Calculated properties

Tl2Pb2O3 [P21/c] | r2SCAN | V/N: 22 Å^3/atom
NO3Sc4 [Pm-3m] | r2SCAN with the coupling to phonons | electronic specific heat coefficient γ calculated with r2SCAN: 9.68 mJ/(mol K²)
Li3N4Nb2 [R-3m] | r2SCAN | V/N: 10 Å^3/atom
CeTa3S6 [P6322], temperature: 300 | r2SCAN (remark: without scattering by spins) | phonon thermal conductivity κph in the direction where it is highest, from the Boltzmann equation with r2SCAN at 300 K: 14.30 W/m·K | average lattice thermal conductivity κL at 300 K without isotope scattering (Boltzmann transport equation, r2SCAN): 11.21 W/m·K | κL along a at 300 K (BTE, r2SCAN): 14.30 W/m·K | lattice thermal conductivity along the b axis at 300 K (BTE, r2SCAN): 14.30 W/m·K | lattice thermal conductivity along [001] at 300 K obtained by solving the BTE with r2SCAN force constants: 4.31 W/m·K
erbium(III) chloride (ErCl3) [C2/m] | r2SCAN+rVV10 | V/N: 30 Å^3/atom
C2Ta2Zr [Immm] | Ziman's formula (on r2SCAN's electron-phonon coupling, with PBEsol's spin-orbit correction) | phonon-limited TCR at 300 K: 0.423 % per K
CrB-type CaSi [Cmcm] | r2SCAN | mass density: 2.39 g/cm^3 | signed distance to the hull of all other phases (positive above): -63 meV atom⁻¹ | cohesive energy Ec: 3.99 eV per atom | DOS at the Fermi level: 0.37 per eV per atom; vs experiment: density 2.39 g/cm³
bismuth ruthenate pyrochlore | r2SCAN | maximum local magnetic moment: 0.97 Bohr magnetons | magnetisation μ0M: 0.00 T | spin polarization ratio at the Fermi energy (absolute value): 0.00 % | energy of the lowest non-ferromagnetic order relative to the ferromagnetic state: -78 meV per magnetic atom
germanium monosulfide (GeS) [P63mc] | HSE06+D3 | calculated lowest direct bandgap: 2.49 eV | mass density: 3.31 g/cm^3 | signed distance to the hull of all other phases (positive above): 145 meV atom⁻¹; vs experiment: GeS (Pnma): smallest direct gap 1.6 eV (single crystal, room-temperature absorption); GeS (amorphous): density 3.31 g/cm³ (freshly precipitated powder)
Cl4Cs2Mg [Pnma] | DD-r2SCANH with spin-orbit coupling | bandgap difference (lowest direct − fundamental, DD-r2SCANH): 0.00 eV
H5LaNiSr [P21/c] | Meep, on r2SCAN with the gap of HSE06 | WGP extinction ratio at 193 nm: 32.9 dB | pass-axis transmittance of the wire grid at 193 nm: 29 %
(110) Al2NiRu surface [Fm-3m], spin-unpolarized | r2SCAN | E_surf: 2.0 J m⁻²
Ga3N4Zn2 [Amm2] | r2SCAN | magnetization M: 0.0 Bohr magnetons per atom
AlC2P [I-42d] | DD-r2SCANH | calculated energy band gap: 2.5 eV
molybdenum disilicide (MoSi2) [P6222], (10-12) surface | r2SCAN | vacuum work function: 4.8 eV; vs experiment: MoSi2 (I4/mmm): work function 4.73 eV
MoGeAs [Cm], temperature: 300 | HSE06 | component of the lattice thermal conductivity tensor along c at 300 K (DFT-HSE06, BTE): 20.00 W/m·K | κL enhancement of the isotopically pure crystal over natural abundance at 300 K in HSE06: 11.2 %
GaPtSe3 [P-3m1] | r2SCAN+rVV10 | mass density: 7.32 g/cm^3 | signed distance to the hull of all other phases (positive above): 36 meV atom⁻¹ | cohesive energy Ec: 3.98 eV per atom
B9OsRe3Ru2 [P63mc] | r2SCAN | magnetization M: 0.0 Bohr magnetons per atom
majindeite (Mg2Mo3O8) | r2SCAN | shear modulus: 84 GPa | Young's modulus of elasticity: 217 GPa
cryolite-type sodium hexafluoromanganate(III) | the spin-polarised Bethe-Salpeter equation (on G0W0's levels from HSE06) | lowest crystal-field (d-d) exciton energy calculated with the BSE: 0.58 eV
(001) B5Lu3O12 surface [Pmna] | r2SCAN | E_surf: 1.2 J m⁻²
calcite-type GaBO3 [R-3c], (10-14) surface | r2SCAN | ionization energy: 7.8 eV
Mg4ZrN4 [P-1], (110) surface | r2SCAN (remark: may be polar) | E_surf: 1.5 J m⁻²
Re3OsO [P-3m1] | r2SCAN | V/N: 14 Å^3/atom
NaInSe2 [R-3m] | GW (G0W0 from r2SCAN) | calculated energy band gap: 2.3 eV
BaSbTe3 [P21/c] | r2SCAN | heat of formation: -0.9 eV per atom
Nb5SiZn2 [I4/mcm] | r2SCAN | V/N: 16 Å^3/atom
Li4Al2Ti5Nb4O25 [P1] | HSE06 | calculated energy band gap: 3.8 eV
HfN2Zn [Pna21] | HSE06 | heat of formation: -1.0 eV per atom
selenium dichloride (SeCl2) [P212121] | r2SCAN+D4 | incompressibility: 9 GPa
calcium orthostannate (Ca2SnO4) [Pbam] | r2SCAN | shear modulus: 71 GPa | Young's modulus of elasticity: 181 GPa
actinium(III) oxide (Ac2O3) [P-3m1] | r2SCAN | incompressibility: 108 GPa